How well do first-principles methods describe D03 TbMg3?

Volume
- calculated, MACE-MPA-0 (machine-learned potential): 24.46 Å³/atom
- calculated, DFT-PBEsol: 24 Å³/atom
- calculated, DFT-PBE: 24.6 Å³/atom
- calculated, DFT (r2SCAN): 24.35 Å³/atom
- lab: 24.27 Å³/atom (diffraction)

Lattice constant a
- calculated, DFT-PBEsol: 7.269 Å
- lab: 7.296 Å (diffraction)
- lab: 7.3 Å (BiF3 type, Mg-rich composition, about 22 at.% Tb)